Computed values

## Pb2SeTe in C2/m
HSE06 results
calculated widest gap near the Fermi level: 1.002 eV
calculated gap between filled and empty levels: 1.002 eV
experiment: PbSe0.5Te0.5 (alloy, Fm-3m): band gap = 0.3 eV (300 K, optical gap)

## cubic SnGaNi in F-43m, no. 216, neutral vacancy on the Ni sublattice, 24-atom cell, from the pure elements
r2SCAN+rVV10 results
formation energy: 1.17 eV

## Pt3SSe3Te2 in Cm, neutral Pt vacancy (next to 5 Se and 1 Te), 27-atom cell
rVV10 results
remark: doubtful: the average over energy may be far from the value at the Fermi level itself, and can even change the other way
density of states within about 0.4 eV of the Fermi level: 0.331 states/eV per atom

## (010)-oriented double perovskite TiNiLa2O6 surface, 8.3 Å film
r²SCAN results
surface energy: 1.26 J/m²

## Ba4As2ClI in P2/m, Se substituting for Cl, 1 in 4
HSE12s results
calculated widest gap near the Fermi level: 1.094 eV
calculated gap between filled and empty levels: 0.499 eV
net spin moment of the cell: 1 μB
largest spin moment on one atom: 0.514 μB

## tetragonal AlPtY2 in P4/mmm, no. 123, neutral Pt on the Al site, 32-atom cell, from the pure elements
r²SCAN results
formation energy: -1.46 eV

## trigonal Ga3Ir2Sc3 in P31m, no. 157, neutral Ir on the Sc site, 24-atom cell
r²SCAN results
density of states within about 0.4 eV of the Fermi level: 0.560 states/eV per atom

## (001)-oriented orthorhombic PbTe2 surface in Pnnm, no. 58, 9.5 Å film
rev-vdW-DF2 results
surface energy: 0.29 J/m²